First-principles data

Formula & Space group & Method & Remark & Result & expt. \\
\hline
Hg₂AsBr & Pmma & a learned potential, which relaxed it where DFT didn't & - & MLIP equilibrium volume V0 29.85 Å³/atom; formation energy from geometry optimization with a machine learning interatomic potential alone -0.235 eV per atom; distance to the convex hull for the structure optimised solely with a machine-learnt potential 27 meV atom⁻¹ & - \\
Li₂MgSiSe₄ & I4̄ & DFT-HSE06 & - & calculated E_gap 3.89 eV & - \\
B2 ScAu & - & DFT-PBE & - & crystallographic density Dx 10.17 g/cc; E_compound − E_competing phases -69 meV atom⁻¹; cohesive energy (E_coh) 4.40 eV per atom; electronic DOS g(EF) 0.74 per eV per atom & - \\
Li₃Ni₂RuO₆ & C2 & r2SCAN+U & - & volume 8.8 Å³/atom & - \\
Sc₂TiVSi₂ & P4̄m2 & DFT-PBE & - & crystallographic density Dx 3.89 g/cc; E_compound − E_competing phases 20 meV atom⁻¹; cohesive energy (E_coh) 5.33 eV per atom; electronic DOS g(EF) 0.92 per eV per atom & - \\
Li₇N₂F & Cm & DFT-HSE06 & - & enthalpy of formation -0.81 eV per atom & - \\
Ca2Ni3O8 & R-3m & r2SCAN+rVV10 & - & crystallographic density Dx 4.44 g/cc; cohesive energy (E_coh) 4.94 eV per atom & - \\
antifluorite Ag₂Te & Fm3̄m & r2SCAN+rVV10 & - & volume 24.4 Å³/atom & Ag2Te (P21/c): volume 22.61 Å³/atom (diffraction) \\
NaCoO2 & Pna21 & r2SCAN+U & - & crystallographic density Dx 3.56 g/cc; E_compound − E_competing phases 130 meV atom⁻¹ & - \\
ScZr₂Si₃ & Cmcm & DFT-PBE & - & volume 17.8 Å³/atom & - \\
YIrI & P3̄m1 & r2SCAN+rVV10 & - & crystallographic density Dx 7.73 g/cc; E_compound − E_competing phases 8 meV atom⁻¹; cohesive energy (E_coh) 5.66 eV per atom; electronic DOS g(EF) 0.35 per eV per atom & - \\
Na₃BO₃ & R3̄c & DFT-r2SCAN & - & enthalpy of formation -2.06 eV per atom & - \\
RbVN₂ & I4̄2d & DFT-PBE & - & crystallographic density Dx 3.89 g/cc; E_compound − E_competing phases -129 meV atom⁻¹; cohesive energy (E_coh) 4.93 eV per atom & - \\
SrAs3 & C2/m & r2SCAN+rVV10 & - & enthalpy of formation -0.67 eV per atom & - \\
B₂H₂S₃ & P1̄ & r2SCAN+D4 & - & net magnetic moment μ 0.00 μB per atom & - \\
Zr₅TiNi₃ & Fmmm & DFT-r2SCAN & - & energy span of the middle 80% of the occupied nickel d-projected density of states 2.04 eV & - \\
Ge5Sb2Te5 & Cm & r2SCAN+D4 & - & volume 28.6 Å³/atom & - \\
V₂O₃(OH) & Pm & r2SCAN+U+rVV10 & - & net magnetic moment μ 0.43 μB per atom & - \\
BiP₆F₃ & P1̄ & r2SCAN+rVV10 & - & enthalpy of formation -1.04 eV per atom & - \\
VSbO₄ & I4₁md & PBE+U & the magnetic order is undecided & maximum on-site magnetic moment 1.53 μ_B; μ0M 0.34 T; E(lowest non-FM order) − E(FM) 0.0 meV per magnetic atom & - \\
BaAgAs & P63/mmc & DD-r2SCANH with spin-orbit coupling & - & calculated E_gap 0.75 eV & - \\
CsRbIn₂F₆ & F4̄3m & DFT-r2SCAN & - & enthalpy of formation -2.71 eV per atom & - \\
Rb2Pb(TeO3)2 & R-3m & DFT-r2SCAN & - & net magnetic moment μ 0.00 μB per atom & - \\
GdScSi & I4/mmm & DFT-r2SCAN & - & crystallographic density Dx 5.49 g/cc; E_compound − E_competing phases -37 meV atom⁻¹; cohesive energy (E_coh) 4.97 eV per atom; electronic DOS g(EF) 0.45 per eV per atom & - \\
HfP₂S₂ & P3̄m1 & r2SCAN+rVV10 & - & crystallographic density Dx 4.67 g/cc; E_compound − E_competing phases 83 meV atom⁻¹; cohesive energy (E_coh) 4.99 eV per atom & - \\
YNiAs & P4/nmm & DFT-PBE & - & net magnetic moment μ 0.00 μB per atom & - \\
Al₃MoO₆ & R3̄ & r2SCAN+U & - & enthalpy of formation -3.01 eV per atom & - \\
NaBaSb & P6₃/mmc & DFT-HSE06 & - & calculated E_gap 0.82 eV & - \\
HgSnF₈ & C2/m & DFT-HSE06 & - & calculated E_gap 3.64 eV & - \\
CaMnO₃ & Fddd & r2SCAN+U & - & net magnetic moment μ 0.00 μB per atom & - \\
CuRe₂O₈ & P1̄ & r2SCAN+rVV10 & - & maximum on-site magnetic moment 0.71 μ_B; μ0M 0.07 T; E(lowest non-FM order) − E(FM) 1 meV per magnetic atom & CuRe2O8 (C2/m): saturation moment per atom 0.09091 μB (powder, 2 K, VSM M-H curve to 9 T) \\
PbPtCl₆ & R3̄m & DD-r2SCANH with spin-orbit coupling & - & Eg^dir − Eg (DD-r2SCANH) 0.18 eV & - \\